Computed values

Calculations on SnGeSi$_{2}$O$_{8}$ (Cmmm) with DFT (r2SCAN) yield a cell length a of 6.124 Å, a lattice parameter b of 6.283 Å, a c of 5.728 Å, a density ρ of 5.659 g/cm³ and an average nearest-neighbor distance ⟨d$_{NN}$⟩ of 1.819 Å.
With DFT (r2SCAN), we obtain for MgHg$_{4}$STe$_{4}$ (Imm2) (-2% uniaxial strain along [001]) a cell length a of 4.585 Å, a lattice parameter b of 4.612 Å, a c of 30.89 Å, a density ρ of 6.961 g/cm³, an average nearest-neighbor distance ⟨d$_{NN}$⟩ of 2.739 Å and a shortest Hg–neighbor distance in the first coordination shell of 2.653 Å.
Calculations on Ti4ZrN4 (I4/m) with DFT (r2SCAN) yield a cell length a of 6.874 Å, a c of 4.213 Å, a density ρ of 5.651 g/cm³, an average nearest-neighbor distance ⟨d$_{NN}$⟩ of 2.077 Å, a shortest Ti–neighbor distance in the first coordination shell of 2.057 Å and a longest Ti–X distance (X = first-shell neighbor) of 2.157 Å.
Calculations on C6Br4O6Ru2 (C2/m) (at 0.5 GPa) with r²SCAN+D3(BJ) yield a cell length a of 10.44 Å, a lattice parameter b of 7.306 Å, a c of 9.180 Å, a density ρ of 3.427 g/cm³, an average nearest-neighbor distance ⟨d$_{NN}$⟩ of 1.538 Å and a shortest Ru–neighbor distance in the first coordination shell of 1.877 Å.
Calculations on Ca$_{2}$NiAuN (P4/mmm) with DFT (r2SCAN) yield a cell length a of 4.996 Å, a c of 3.580 Å, a density ρ of 6.500 g/cm³ and an average nearest-neighbor distance ⟨d$_{NN}$⟩ of 2.330 Å.
With DFT (PBEsol), we obtain for FeCo3Pt2 (P2/m) a cell length a of 4.457 Å, a lattice parameter b of 2.628 Å, a c of 6.309 Å, a density ρ of 14.00 g/cm³, an average nearest-neighbor distance ⟨d$_{NN}$⟩ of 2.510 Å and a β (conventional cell) of 91.91 degrees.
With DFT (r2SCAN), we obtain for TiSi2C3 (P3m1) a cell length a of 3.147 Å, a c of 7.868 Å, a density ρ of 3.448 g/cm³, an average nearest-neighbor distance ⟨d$_{NN}$⟩ of 1.912 Å, a shortest Ti–neighbor distance in the first coordination shell of 1.987 Å and a longest Ti–X distance (X = first-shell neighbor) of 2.082 Å.
Calculations on ScAgGa (P-6m2) (+1.5% uniaxial strain along [1-100]) with DFT (r2SCAN) yield a cell length a of 4.510 Å, a c of 3.182 Å, a density ρ of 6.658 g/cm³, an average nearest-neighbor distance ⟨d$_{NN}$⟩ of 2.732 Å, a shortest Ga–neighbor distance in the first coordination shell of 2.585 Å and a longest Ga–X distance (X = first-shell neighbor) of 2.605 Å.
Calculations on dihafnium sulfide (Hf$_{2}$S) (P-3m1) with DFT (r2SCAN) yield a cell length a of 3.420 Å, a c of 5.678 Å, a density ρ of 11.23 g/cm³ and an average nearest-neighbor distance ⟨d$_{NN}$⟩ of 2.584 Å. Experiment gives Hf2S (P63/mmc) a density of 11 g/cm³ (x-ray).
Calculations on famatinite In$_{0.25}$Ga$_{0.75}$As with hybrid DFT (HSE06) yield a cell length a of 5.791 Å, a c of 11.56 Å, a density ρ of 5.342 g/cm³, an average nearest-neighbor distance ⟨d$_{NN}$⟩ of 2.483 Å, a shortest As–neighbor distance in the first coordination shell of 2.459 Å and a longest As–X distance (X = first-shell neighbor) of 2.618 Å.
Calculations on ordered Sc$_{0.75}$In$_{0.25}$N (Cmmm) with DFT (r2SCAN) yield a cell length a of 6.388 Å, a lattice parameter b of 9.110 Å, a c of 3.216 Å, a density ρ of 5.425 g/cm³ and an average nearest-neighbor distance ⟨d$_{NN}$⟩ of 2.245 Å.
Calculations on WNi$_{8}$ (I4/mmm) with DFT (r2SCAN) yield a cell length a of 7.461 Å, a c of 3.535 Å, a density ρ of 11.03 g/cm³ and an average nearest-neighbor distance ⟨d$_{NN}$⟩ of 2.480 Å.
Calculations on TaNb$_{2}$Mo$_{2}$Rh (I4mm) (at 12 GPa) with DFT (r2SCAN) yield a cell length a of 4.482 Å, a c of 18.75 Å, a density ρ of 11.66 g/cm³, an average nearest-neighbor distance ⟨d$_{NN}$⟩ of 2.709 Å, a shortest Nb–neighbor distance in the first coordination shell of 2.689 Å and a longest Nb–X distance (X = first-shell neighbor) of 3.180 Å.
Calculations on ScInN2 (R-3m) (+0.8% biaxial strain in the (0001) plane) with DFT (r2SCAN) yield a cell length a of 3.291 Å, a c of 15.62 Å, a density ρ of 6.383 g/cm³, an average nearest-neighbor distance ⟨d$_{NN}$⟩ of 2.287 Å, a shortest Sc–neighbor distance in the first coordination shell of 2.271 Å and a longest Sc–X distance (X = first-shell neighbor) of 2.271 Å.
Calculations on CdSnPAs (I2$_{1}$2$_{1}$2$_{1}$) with DFT (r2SCAN) yield a cell length a of 6.000 Å, a lattice parameter b of 6.062 Å, a c of 11.83 Å, a density ρ of 5.204 g/cm³, an average nearest-neighbor distance ⟨d$_{NN}$⟩ of 2.568 Å and a shortest P–neighbor distance in the first coordination shell of 2.541 Å.
With DFT (r2SCAN), we obtain for Hf$_{2}$Sb (I4/mmm) a cell length a of 3.693 Å, a c of 9.535 Å, a density ρ of 12.23 g/cm³ and an average nearest-neighbor distance ⟨d$_{NN}$⟩ of 3.035 Å.
With DFT (r2SCAN), we obtain for Nb$_{5}$Si (Cmmm) a cell length a of 4.370 Å, a lattice parameter b of 13.58 Å, a c of 3.480 Å, a density ρ of 7.923 g/cm³, an average nearest-neighbor distance ⟨d$_{NN}$⟩ of 2.781 Å and an avg. distance from Nb to its 14 NNs of 3.017 Å.
With DFT (r2SCAN), we obtain for In$_{2}$Ga$_{2}$P$_{3}$As (R3m) a cell length a of 4.047 Å, a c of 39.94 Å, a density ρ of 4.723 g/cm³ and an average nearest-neighbor distance ⟨d$_{NN}$⟩ of 2.439 Å.
With hybrid DFT (HSE06), we obtain for RbAu$_{2}$PSe$_{4}$ (I222) (at 1.5 GPa) a cell length a of 6.407 Å, a lattice parameter b of 8.079 Å, a c of 8.674 Å, a density ρ of 6.111 g/cm³, an average nearest-neighbor distance ⟨d$_{NN}$⟩ of 2.442 Å and an average distance from the Rb site to its 8 nearest neighbors of 3.566 Å.
Calculations on TaPtSe$_{3}$Te (Cm) (-2.4% biaxial strain in the (100) plane) with r²SCAN+D3(BJ) yield a cell length a of 14.24 Å, a lattice parameter b of 3.552 Å, a c of 6.006 Å, a density ρ of 8.914 g/cm³, an average nearest-neighbor distance ⟨d$_{NN}$⟩ of 2.537 Å and a shortest Ta–neighbor distance in the first coordination shell of 2.452 Å.
With r²SCAN+D3(BJ), we obtain for α-Bi$_{2}$SeO$_{5}$ (-0.8% biaxial strain in the (100) plane) a cell length a of 11.44 Å, a lattice parameter b of 16.14 Å, a c of 5.436 Å, a density ρ of 7.636 g/cm³, an average nearest-neighbor distance ⟨d$_{NN}$⟩ of 1.926 Å and a shortest O–neighbor distance in the first coordination shell of 1.696 Å. Experimentally, Bi2SeO5 (Aem2) has a = 11.425, b = 16.244, c = 5.487 Å (293 K, diffraction, on the paper's own axes).
Calculations on ScInTe2 (C2/m) with DFT (r2SCAN) yield a cell length a of 7.329 Å, a lattice parameter b of 4.232 Å, a c of 8.327 Å, a density ρ of 5.581 g/cm³, an average nearest-neighbor distance ⟨d$_{NN}$⟩ of 3.059 Å and an avg. distance from In to its 6 NNs of 3.365 Å.
With DFT (r2SCAN), we obtain for In$_{4}$GaAs$_{3}$Sb$_{2}$ (R3m) (at 6 GPa) a cell length a of 4.249 Å, a c of 52.45 Å, a density ρ of 6.059 g/cm³, an average nearest-neighbor distance ⟨d$_{NN}$⟩ of 2.573 Å, a shortest As–neighbor distance in the first coordination shell of 2.528 Å and a longest As–X distance (X = first-shell neighbor) of 2.589 Å.
Calculations on Ag$_{2}$CdGeS$_{2}$Te$_{2}$ (Fmm2) with DFT (r2SCAN) yield a cell length a of 8.298 Å, a lattice parameter b of 8.723 Å, a c of 12.09 Å, a density ρ of 5.464 g/cm³ and an average nearest-neighbor distance ⟨d$_{NN}$⟩ of 2.463 Å.
Calculations on Ba$_{2}$MgS$_{2}$Br$_{2}$ (I4/mmm) with DFT (r2SCAN) yield a cell length a of 4.967 Å, a c of 16.71 Å, a density ρ of 4.213 g/cm³, an average nearest-neighbor distance ⟨d$_{NN}$⟩ of 2.832 Å and a mean shortest distance from Br to any other atom of 3.003 Å.
With DFT (r2SCAN), we obtain for ordered Rb$_{2}$S$_{0.5}$Se$_{0.5}$ (P4/mmm) a cell length a of 5.589 Å, a c of 7.920 Å, a density ρ of 3.040 g/cm³, an average nearest-neighbor distance ⟨d$_{NN}$⟩ of 3.404 Å, a shortest Rb–neighbor distance in the first coordination shell of 3.393 Å and a longest Rb–X distance (X = first-shell neighbor) of 4.071 Å.
Calculations on MnCo2Sn (Fm-3m) with DFT (r2SCAN) yield a cell length a of 5.952 Å, a density ρ of 9.185 g/cm³ and an average nearest-neighbor distance ⟨d$_{NN}$⟩ of 2.577 Å. As measured, it has a = 5.991 Å (D0_3).
With DFT (r2SCAN), we obtain for CaPo (Fm-3m) a cell length a of 6.539 Å, a density ρ of 5.918 g/cm³, an average nearest-neighbor distance ⟨d$_{NN}$⟩ of 3.269 Å and an avg. distance from Po to its 6 NNs of 3.269 Å. In experiments on it, a = 6.51 Å and the density is 6.04 g/cm³ (halite type).
Calculations on boron nitride (BN) (P-6m2) (at 1.5 GPa) with r²SCAN+rVV10 yield a cell length a of 2.499 Å, a c of 6.258 Å, a density ρ of 2.436 g/cm³, an average nearest-neighbor distance ⟨d$_{NN}$⟩ of 1.443 Å, a shortest N–neighbor distance in the first coordination shell of 1.443 Å and a longest N–X distance (X = first-shell neighbor) of 1.443 Å. As measured, BN (cubic, F-43m) at ambient pressure has a density of 3.49 g/cm³ (polycrystal, compact pressed at 2440 C, no residual graphitic BN, water immersion). As measured, BN (α-BN, graphite type, P-6m2) at ambient pressure has a = 2.504, c = 6.674 Å.
Calculations on Hf$_{2}$ZrIr$_{6}$Pt$_{3}$ (C2/m) with DFT (r2SCAN) yield a cell length a of 9.645 Å, a lattice parameter b of 5.639 Å, a c of 6.864 Å, a density ρ of 19.45 g/cm³, an average nearest-neighbor distance ⟨d$_{NN}$⟩ of 2.789 Å and a β (conventional cell) of 91.04 degrees.
Calculations on layered lithium niobite with DFT (r2SCAN) yield a cell length a of 2.903 Å, a c of 10.44 Å, a density ρ of 5.748 g/cm³, an average nearest-neighbor distance ⟨d$_{NN}$⟩ of 2.118 Å, a shortest Li–neighbor distance in the first coordination shell of 2.112 Å and a longest Li–X distance (X = first-shell neighbor) of 2.112 Å. Experimentally, LiNbO2 (P63/mmc) has a = 2.906, c = 10.447 Å (hexagonal, X-ray powder diffraction).
With DFT (r2SCAN), we obtain for ordered YTe$_{0.5}$Se$_{0.5}$ (R3m) a cell length a of 4.109 Å, a c of 21.81 Å, a density ρ of 6.004 g/cm³, an average nearest-neighbor distance ⟨d$_{NN}$⟩ of 2.913 Å, a shortest Y–neighbor distance in the first coordination shell of 2.824 Å and a longest Y–X distance (X = first-shell neighbor) of 3.149 Å.